First-principles data

body-centered cubic Li, (001) biaxial strain, ε = +1.6% by r2SCAN -> ab-plane ρ × λ 9.635 10⁻¹⁶ Ω m², ρ × λ parallel to the c axis 9.546 10⁻¹⁶ Ω m², strain energy -0.517 meV/atom, average of the two in-plane principal stresses (tension taken as positive) -0.034 GPa
zinc-blende ZnSe [F-43m], -2% biaxial strain in the (001) plane by AM05 -> strain energy 4.083 meV/atom, average of the two in-plane principal stresses (tension taken as positive) -1.467 GPa
B1 HfN, +2% [001] uniaxial strain by r2SCAN -> volume per atom 12 Å3/atom [lab value: unstrained HfN (Fm-3m): volume = 11.53 Å³/atom (diffraction)]
BaGaGeH [P3m1] by PBEsol -> Voigt–Reuss–Hill shear modulus 39.19 GPa, Hill-averaged Young's modulus 93.05 GPa, elastic stiffness constant C11 123.3 GPa, elastic stiffness constant C12 22.60 GPa, elastic stiffness constant C13 27.24 GPa
antifluorite Na₂S, at 3 gigapascals by PBEsol -> cell parameter a 6.328 Å, crystallographic density Dx 2.045 g cm⁻³, avg. NN distance rNN 2.740 Å, smallest first-neighbour distance of sulfur 2.740 Å, maximum first-shell bond length around sulfur 2.740 Å, volume change -8.115 % [lab value: Na2S (Fm-3m) at ambient pressure: density = 1.856 g/cm³ (293 K); Na2S (antifluorite, Fm-3m) at ambient pressure: a = 6.526 Å]
wurtzite GaN by PET-OMat-S+D3(BJ) (machine-learned potential) -> direction-averaged lattice contribution to the thermal conductivity at room temperature 213.2 W/(m·K), in-plane (⊥ c) lattice thermal conductivity at room temperature 215.8 W/(m·K), c-axis κ_lat at room temperature 207.9 W/(m·K), average lattice thermal conductivity of the isotopically pure crystal at room temperature 287.8 W/(m·K) [lab value: thermal conductivity = 2.3 W/(cm K) (wurtzite, 298 K), thermal conductivity = 2 W/(cm K) (single crystal, 1e+18 carriers per cm³, in the basal plane, 298 K, n-type, laser flash), thermal conductivity = 225 W/(m K) (wurtzite, along c, low defect density, natural isotopes)]
AgCuSn2 [P-3m1] by r2SCAN -> electronic density of states near the Fermi level (within about 0.2 eV) 0.337 states/eV per atom, average band velocity magnitude at EF 10.58 10⁵ m/s, Voigt–Reuss–Hill shear modulus 29.48 GPa, Hill-averaged Young's modulus 78.12 GPa, elastic stiffness constant C11 112.3 GPa, elastic stiffness constant C12 63.99 GPa
cubic InTe [Fm3̄m, no. 225], (111) biaxial strain, ε = -2% by vdW-DF-C09 -> electronic density of states near the Fermi level (within about 0.2 eV) 0.457 states/eV per atom, average band velocity magnitude at EF 10.03 10⁵ m/s, average of the two in-plane principal stresses (tension taken as positive) -1.320 GPa
ceria (CeO₂) [Fm3̄m, no. 225], +1% [111] uniaxial strain by PBEsol (remark: without LO-TO splitting) -> highest Γ-point phonon frequency 433 cm^-1 [lab value: unstrained CeO2 (cubic fluorite, Fm-3m): highest zone-centre phonon = 464 cm⁻¹ (ceramic, 300 K, Raman scattering)]
B2 LiAg by PBE+SOC (remark: doubtful) -> average band velocity magnitude at EF 8.797 10⁵ m/s
fcc Pt by LAK -> electronic density of states near the Fermi level (within about 0.4 eV) 1.520 states/eV per atom
tetragonal ordered Hf₀.₂₅Zr₀.₇₅N [P4/mmm, no. 123] by PET-OMat-S (machine-learned potential) -> volume per atom 12 Å3/atom